TlMgF₃ (space group Pm-3m), P = 2 GPa; PET-OMat-S (machine-learned potential); volume 14 Å³/atom
Ru₂HfSb (space group P4/mmm); PET-MAD-S 1.6 (machine-learned potential); volume 17 Å³/atom
AuKCl₂ (space group C2/m); r2SCAN; volume 38 Å³/atom
IrPt4 (space group I4/m), +1% uniaxial strain along [110]; PBEsol; volume 15 Å³/atom
HgCu₂GeS₂Te₂ (space group C2), under biaxial strain of +2% in the (010) plane; vdW-DF2; volume 28 Å³/atom
W₂Si (space group I4/mcm); r2SCAN; volume 14 Å³/atom
tetragonal SiS2 (space group I-42d); MS2; volume 22 Å³/atom [experiment: volume 21.34 Å³/atom (diffraction)]
Zr4RuAlN2 (space group P-6m2); PBEsol; volume 15 Å³/atom
NbAg₃Se₃Te (space group R3m); r2SCAN; volume 31 Å³/atom
Ta₂SrO₆ (space group P-31m); MS0; volume 15 Å³/atom [experiment: Ta2SrO6 (Pnma): volume 13.12 Å³/atom (diffraction)]
BaNi2P2 (space group I4/mmm); r2SCAN; volume 18 Å³/atom
ScIrCoGa (space group F-43m); PBEsol; volume 14 Å³/atom
SrCaPt3Zn (space group R3m); r2SCAN; volume 19 Å³/atom
ordered Al₀.₇₅Ga₀.₂₅P₀.₅As₀.₂₅Sb₀.₂₅ (space group Pmm2); PBEsol+D3(BJ)-ATM+SOC; volume 22 Å³/atom
AlGaAgCuO₄ (space group I-4); vdW-DF; volume 13 Å³/atom
RuYGe₃ (space group I4mm); r2SCAN; volume 19 Å³/atom
ordered Hf₀.₅Ti₀.₅C (space group Pmmn); HSE06; volume 11 Å³/atom
AlAu₂Mg₂ (space group C2/m); OFR2; volume 18 Å³/atom
P₂O₃ (space group Fdd2); PBEsol; volume 18 Å³/atom [experiment: P2O3 (P21/m): volume 16.60 Å³/atom (diffraction)]
RuMo (space group Pm-3m); vdW-DF-cx; volume 15 Å³/atom
I2Br (space group C2), +3% uniaxial strain along [010]; LDA; volume 36 Å³/atom
Ga₂Ti₂La (space group I4/mmm); PET-OMat-S (machine-learned potential); volume 21 Å³/atom
TaMoRhPt (space group Pmmm); SCAN+rVV10; volume 15 Å³/atom
Li3HF2 (space group Immm); SevenNet-0 (machine-learned potential); volume 8 Å³/atom
half-Heusler ZnLiP; LDA; volume 15 Å³/atom [experiment: volume 16.08 Å³/atom (diffraction)]
AlAuS₂ (space group Pccm); PET-OMat-S+D3(BJ) (machine-learned potential); volume 22 Å³/atom
BiInY₆C₂ (space group Fm-3m); HSE12; volume 24 Å³/atom
ordered CSi₀.₅Ge₁.₅ (space group Cm); PBEsol; volume 14 Å³/atom
Hg5Se4Te (space group R3m); LDA; volume 29 Å³/atom
ordered CaAuP₀.₅Sb₀.₅ (space group P3m1), P = 4 GPa; optB86b-vdW; volume 21 Å³/atom
In₃TlH₄S₄ (space group P1); rVV10; volume 23 Å³/atom
ZrPt2S2Se4 (space group Cm); optB88-vdW; volume 22 Å³/atom